Benchmark for Eu5Cd2Sb5F (Cmcm)

Volume: calculated: r²SCAN+rVV10 28.13 Å³/atom | expt.: 29.02 Å³/atom (120 K, diffraction)